First-principles data

Calculations on an isolated Ag⁰–Bi⁰ atom pair (lowest-energy electronic solution found) with scalar-relativistic r2SCAN yield a highest occupied orbital energy (0.9 Å apart) of -6.42 eV, a highest occupied orbital energy (1 Å apart) of -6.41 eV, a highest occupied orbital energy (1.1 Å apart) of -6.40 eV, a highest occupied orbital energy (1.2 Å apart) of -5.39 eV, a highest occupied orbital energy (1.3 Å apart) of -4.99 eV and a highest occupied orbital energy (1.4 Å apart) of -4.94 eV.
Calculations on the etch step (*O)2Si(OH)2 + HBr(g) → (*O)2SiBr(OH) + H2O(g) (HBr replacing OH) on α-quartz SiO2(0001) with 9.7 Q2 silanols (OH groups) per nm² (1.44 nm² surface cell) with transition-state theory on ωB97M-V//r2SCAN+rVV10 with a CCSD(T) cluster correction (remark: r2SCAN+rVV10 missed its lab check on barriers) yield a log10 of the rate of crossing the barrier in s⁻¹ (from the gas at 1 Torr, per free site, 25 °C) of -15.3, a log10 of the rate of crossing the barrier in s⁻¹ (from the gas at 1 Torr, per free site, 250 °C) of -7.8, a log10 of the rate of crossing the barrier in s⁻¹ (from the gas at 1 Torr, per free site, 600 °C) of -3.8, a log10 of the rate constant of crossing the barrier in s⁻¹ (from the adsorbed state, 25 °C) of -9.3 and a log10 of the rate constant of crossing the barrier in s⁻¹ (from the adsorbed state, 250 °C) of -0.4.
With scalar-relativistic CCSD(T), we obtain for an isolated Ti⁰–In⁰ atom pair (lowest state found, head-on (180° c.m. scattering), c.m. energies) (remark: not checked against measurements) a distance of closest approach (at 1 eV) of 2.170 Å, a distance of closest approach (at 3 eV) of 1.986 Å, a distance of closest approach (at 10 eV) of 1.706 Å, a distance of closest approach (at 30 eV) of 1.415 Å, a distance of closest approach (at 100 eV) of 1.103 Å and a distance of closest approach (at 300 eV) of 0.837 Å.
With B2GP-PLYP-D3(BJ)//ωB97X-D3(BJ), we obtain for gaseous Si(tBu)F3 (name: (tert-butyl)trifluorosilane) (remark: the ion is at best metastable; a dipole-bound anion wouldn't show in this basis) an adiabatic electron affinity of -0.93 eV.
Calculations on a Li interstitial defect (Li_i) in β-Si3N4 (+1 charge state, 1 × 10²⁰ defects per cm³, excluding scattering by free carriers, isotropic average) with r2SCAN + T-matrix and Boltzmann transport (remark: this method missed its lab check on dopants that give free carriers; the defect's scattering is probably a little low; this method makes the pure crystal's conductivity far too high; rough, as an atom is too loosely held to be harmonic) yield a lattice thermal conductivity at 300 K (with only the defect's force-constant change, as if it had no mass) of 180 W/(m K).
With PBE0-D3(BJ)//ωB97X-D3(BJ), we obtain for dissociative electron ionisation of isolated Ag(PH3) (products: Ag, PH3⁺, 2 e⁻) (remark: not checked against measurements) a thermochemical threshold energy at 0 K of 9.94 eV.
With HSE, we obtain for substitutional S (SSi) in Si-I (minimum-energy configuration at every charge state) an isotropic principal value of the elastic dipole (positive if it expands the crystal) (charge 0) of -0.8 eV.
With r2SCAN+rVV10, we obtain for initially clean a-Al2O3 after O → 2 Cl exchange at 7.2 O sites per nm² (1.11 nm² surface cell) (remark: a rebuilt layer, which a real surface needn't reach; one patch of a glass that a learned potential made) a number of broken back bonds in the cell of 7.
Calculations on the H–H complex (H_i–H_i) in 4H-SiC [No. 186] (4H polytype, charge 0, C3v symmetry, local vibrational mode: the highest of 3, mainly a stretch of H-H) with r²SCAN yield a harmonic wavenumber of 4079 cm-1 and a harmonic wavenumber (D in place of H at both of the defect's H) of 2886 cm-1.
Calculations on an O atom (bonded to 1 In and 3 Zn at 1.98 to 2.27 Å) in a-In–Ga–Zn–O with cation ratio In:Ga:Zn = 1:1:4 (undefected host, quenched structure no. 4) with r2SCAN with semicore states (remark: such values missed their lab check; a learned potential made the glass; the sign means little, as η is near 1) yield a quadrupole coupling C_Q of ¹⁷O of -2.10 MHz.
With rev-vdW-DF2, we obtain for an adlayer of (CH3)3CN on Si-terminated tetragonal WSi2(112) (1.24 nm² cell) (remark: not checked against measurements; the surface itself rearranges; may be far too high, as forms that rebuild the surface were set aside) a mean formation energy per adsorbate (4.8 per nm², against CH4(g), NH3(g) and H2(g)) of 2.94 eV.
Calculations on an O atom (bonded to 2 In, 1 Ga and 1 Zn at 1.90 to 2.12 Å) in a-InGaZnO4 at a low density of 5.24 g/cm³ (undefected host, quenched structure no. 1) with HSE06 on r2SCAN geometries (remark: such values missed their lab check; a learned potential made the glass) yield a quadrupole coupling C_Q of ¹⁷O of -3.00 MHz.
Calculations on polar orthorhombic (Pca21) ZrO2 with Gd on 12.5% of the cation sites and Ta on 12.5% of the cation sites (stress-free, one quasi-random Zr24Gd4Ta4O64 cell) with r2SCAN+rVV10 (remark: not checked against measurements; uncertain, as one strain is very soft) yield a Hill bulk modulus of 189 GPa and a Hill shear modulus of 99 GPa.
Calculations on the reaction Ru(tmm)(CO)3 → Ru(tmm)(CO)2* + CO* (Ru(tmm)(CO)3 = tricarbonyl(trimethylenemethane)ruthenium) at a full inhibitor layer of trimethoxy(propyl)silane (bound by Si(nPr)(OMe)3 → SiC6H15O3* + ½ H2; 1.9 per nm²) on Ru (0001), bare (1.57 nm² supercell) with rev-vdW-DF2//r2SCAN+rVV10 (remark: not checked against measurements; the inhibitors move aside, over an unknown barrier; the top may be a constrained point on the way into the layer) yield a transition-state energy (relative to the separated reactants) of 0.80 eV and a shift of the transition-state energy by the inhibitor (inhibited less uninhibited surface, each at its best site) of 4.14 eV.
With RPBE//rev-vdW-DF2, we obtain for SiHCl2 adsorbed on Mo(110) (remark: the same calculation in rev-vdW-DF2 missed its lab check; some starts fell apart, so it may be short-lived) a formation energy (against HCl(g), SiH4(g) and H2(g)) of -2.77 eV.
With optB88-vdW//rev-vdW-DF2, we obtain for AlCl adsorbed on θ-CuAl2(001) with Al termination (remark: the same calculation in rev-vdW-DF2 missed its lab check on binding energies) a harmonic free energy of adsorption at 10 Pa (200 °C) of -0.45 eV, a harmonic free energy of adsorption at 10 Pa (300 °C) of -0.21 eV and a harmonic free energy of adsorption at 10 Pa (400 °C) of 0.02 eV.
With r2SCAN+rVV10, we obtain for Er-substituted rutile TiO2 (16-f.u. supercell, 2 Er_Ti, 1 oxygen vacancy) (minimum-energy configuration among those examined, symmetry P1, at zero applied stress) (remark: not checked against measurements; the rutile cell can't hold a distortion that may lower it; 4f levels left out) a share of O in the valence band edge of 0.98, a share of Ti in the conduction band edge of 0.93 and a share of O in the conduction band edge of 0.07.
With ωB97M-V//r2SCAN+rVV10, we obtain for the reaction MoO2Cl2 → MoO2Cl* + Cl* (dissociative adsorption) on bare AlN film surface, (10-10) orientation (0.93 nm² surface cell) (remark: not checked against measurements) a reaction energy (from the separated reactants to the product) of -4.77 eV.
Calculations on the gas-phase reaction Rh(iPr-amd)(C2H4)2 + H2 → RhH(C2H4)2 + HiPr-amd (iPr-amd: N,N'-diisopropylacetamidinato) with ωB97M-V//PBE0-D3(BJ) (remark: not checked against measurements) yield a reaction enthalpy at 298 K of 82.0 kJ/mol, a Gibbs energy of reaction at 298 K and 1 bar of 53 kJ/mol, a Gibbs energy of reaction at 500 K and 1 bar of 34 kJ/mol and a Gibbs energy of reaction at 700 K and 1 bar of 16 kJ/mol.
With HSE, we obtain for H_i near the a-HfO2/a-InGaZn4O7 interface (6.4 Å deep in the amorphous InGaZn4O7 measured from interface #2, number of bonds: 1 to O for charge +1 e, 1 to Ga for charge -1 e) (remark: one site in one model) a net spin moment (charge state 0) of 1 μB, an intrinsic atomic orbital (IAO) charge of the H atom (charge state 0) of -0.03 e and a largest Hirshfeld spin of one atom, on H (charge state 0) of 0.41 μB.
With HSE, we obtain for wurtzite-structure GaN with 12.5% of its cation sites occupied by Sc (fully relaxed Ga42Sc6N48 supercell, one special quasi-random structure) (remark: not checked against measurements) a longitudinal sound speed along c at open circuit of 7.76 km/s.
Calculations on wurtzite ZnO with Mg on 16.7% of the cation sites ((0001) film at -1% biaxial strain, one quasi-random Zn40Mg8O48 cell) with r2SCAN+rVV10 (remark: not checked against measurements) yield a lattice constant a of 3.199 Å and a lattice constant c of 5.234 Å.
Calculations on gaseous Pt(CO)2(PF3)⁺ (doublet, cation of: dicarbonyl(trifluorophosphine)platinum) with ωB97X-D3(BJ) yield a Pt-C distance (center to ligand) of 1.985 Å, a Pt-P distance of 2.255 Å, a C-Pt-C angle of 164 degrees and a C-Pt-P angle of 98 degrees.
With optB86b-vdW on r2SCAN geometries, we obtain for NbB2 [No. 191] an energy of formation of -0.7 eV per atom. Measurements on NbB2 (P6/mmm) find a formation enthalpy of -247 kJ/mol (298 K, oxygen bomb calorimetry).
Calculations on oxygen vacancy in amorphous In–Ga–Zn–O (In:Ga:Zn = 5:1:3) with DD-PBE0 (remark: a learned potential made the glass; not checked against measurements) yield a standard deviation over sites of the lowest single-hop barrier (charge +2, the vacancy moves) of 0.36 eV.
Calculations on gaseous PdCl2 (name: palladium dichloride) with ωB97M-V//ωB97X-D3(BJ) yield a change in the cation's energy on relaxing from the neutral's geometry of -0.01 eV and a change in the anion's energy on relaxing from the neutral's geometry of -0.21 eV.
Calculations on an O atom (neighbours Ga at 1.87 Å (which has 4 O), Ga at 1.87 Å (4 O), Ga at 1.91 Å (3 O); 3.04 Å from the defect) at an O vacancy holding one H (charge 0; as H on metal; the missing O was bonded to 1 Ga and 3 Zn; nearest metals Ga at 2.0 Å, Zn at 2.0 Å, Zn at 2.3 Å, Zn at 2.6 Å and Ga at 3.5 Å) in amorphous Ga-Zn-O with Ga:Zn = 1:2 with HSE06 on r2SCAN geometries (remark: not checked against measurements; a learned potential made the glass; this form is never the stable one in HSE06) yield an isotropic ¹⁷O hyperfine coupling of -91.0 MHz, a principal ¹⁷O hyperfine value (smallest in size) of -82.0 MHz, a principal ¹⁷O hyperfine value (middle in size) of -82.0 MHz and a principal ¹⁷O hyperfine value (largest in size) of -109 MHz.
Calculations on an O atom (bonded to 4 Zn; 3.03 Å from the defect) at an O vacancy (charge 0; the missing O was bonded to 4 Zn; nearest metals Zn at 1.4 Å, Zn at 1.9 Å, Zn at 1.9 Å, Ga at 3.3 Å and Zn at 3.5 Å) in amorphous Ga-Zn-O with Ga:Zn = 1:5 with r²SCAN (remark: not checked against measurements; a learned potential made the glass; with the core hole its sign may differ) yield an initial-state O 1s binding-energy shift (relative to its element's mean in the defect-free film) of -0.05 eV and an initial-state O 1s binding-energy shift (relative to the same atom without the defect) of -0.11 eV.
Calculations on the gas-phase proton-transfer reaction HfI4 + HCl → HfClI3 + HI with ωB97M-V//ωB97X-D3(BJ) (remark: this method missed its lab check on transition metals' reaction enthalpies) yield a reaction enthalpy at 298 K of -18.5 kJ/mol, a Gibbs energy of reaction at 100 °C and 1 bar of -25.6 kJ/mol, a Gibbs energy of reaction at 200 °C and 1 bar of -27.7 kJ/mol, a Gibbs energy of reaction at 300 °C and 1 bar of -29.9 kJ/mol and a Gibbs energy of reaction at 400 °C and 1 bar of -32.1 kJ/mol.
Calculations on the gas-phase ion-pair formation e⁻ + SbMe → Sb⁺ + CH3⁻ + e⁻ with PBE0-D3(BJ)//ωB97X-D3(BJ) (remark: not checked against measurements; an atom's spin-orbit lowering may be too small) yield a thermochemical threshold energy at 0 K of 10.92 eV.
With harmonic transition-state theory on RPBE//rev-vdW-DF2, we obtain for AlH(CH3)Cl(a) → Al(CH3)Cl(a) + H(a) on the Al-terminated (100) face of RuAl a log10 of the forward rate constant in s⁻¹ (200 °C) of 4.3, a log10 of the forward rate constant in s⁻¹ (300 °C) of 5.9, a log10 of the forward rate constant in s⁻¹ (400 °C) of 7.1, a log10 of the backward rate constant in s⁻¹ (300 °C, per site at unit coverages) of 11.2 and a log10 of the reaction probability per collision from the gas (300 °C) of 0.0.
Calculations on gaseous Al(C2H5)I2 (10 Pa in N2 diluent (100 Pa)) with unimolecular rate theory on ωB97M(2)//PBE0-D3(BJ) (remark: the same calculation in ωB97M-V missed its lab check on main-group rates) yield a log10 of the total one-step unimolecular decomposition rate in s⁻¹ (100 °C) of -9.2, a log10 of the total one-step unimolecular decomposition rate in s⁻¹ (200 °C) of -4.6, a log10 of the total one-step unimolecular decomposition rate in s⁻¹ (300 °C) of -1.5, a log10 of the total one-step unimolecular decomposition rate in s⁻¹ (400 °C) of 0.6 and a temperature at which the total one-step unimolecular decomposition rate reaches 0.01 s⁻¹ of 280 °C.